1. NaHZr2O5 (Cm): r2SCAN+D3(BJ) E_f -2.87 eV/atom
2. ScInGaN3 (P3m1): PBE electron effective mass m* 0.15 m0
3. 3R-tungsten(IV) sulfide (R3m), +1% axial strain in the [0001] direction: HSE06@PBE theoretical direct band gap 2.468 eV; vs observed: unstrained WS2 (3R, R3m): smallest direct gap 2.06 eV (77 K, A exciton transition energy, exciton binding not added)
4. MgCdS2 (P3m1): vdW-DF-C09 (remark: without LO-TO splitting) highest-frequency Γ mode without LO–TO splitting 339 cm^-1
5. PtCoNi2Ge2Si2 (Pm), -1% biaxial strain in the (010) plane: r2SCAN theoretical E_gap 0.00 eV
6. CaWO3 (Pm-3m): PET-OMAD-S (machine-learned potential) polycrystalline longitudinal sound velocity 5.924 km s⁻¹, isotropic aggregate VS 2.300 km s⁻¹, Debye temperature from elastic constants 337.3 K
7. vacancy-ordered double perovskite Cs2PtCl6 (Fm-3m): PBE0 theoretical direct band gap 4.223 eV; vs observed: optical gap 2.16 eV (powder)
8. SnGeSi2O8 (C2), +2% biaxial strain in the (010) plane: r2SCAN longest Si–neighbour distance in the first coordination sphere 1.627 angstrom, strain perpendicular to the (010) plane -0.647 %
9. Ba2Zr2Ni3O8 (I4/mmm): PBEsol a 3.819 angstrom, lattice constant c 27.90 angstrom, crystallographic density Dx 6.214 g/cm^3, average nearest-neighbor distance 2.088 angstrom
10. CdSnS2 (P3m1), keeping the CdZnS2 lattice: PBEsol average nearest-neighbor distance 2.393 angstrom, average Sn-site bond length (4 nearest neighbors) 2.540 angstrom
11. PtPdGeSi (P2_1/m), -0.5% biaxial strain parallel to (100): optB88-vdW density of states N(E) averaged over approximately EF ± 0.2 eV 0.281 states/eV per atom, E(ε) − E(0) 0.346 meV per atom, avg. in-plane stress (+ = tension) -0.863 GPa
12. K4BeAs2 (R-3m): LDA cell volume per atom 31.5 Å^3/atom; vs observed: volume 34.33 Å³/atom (diffraction)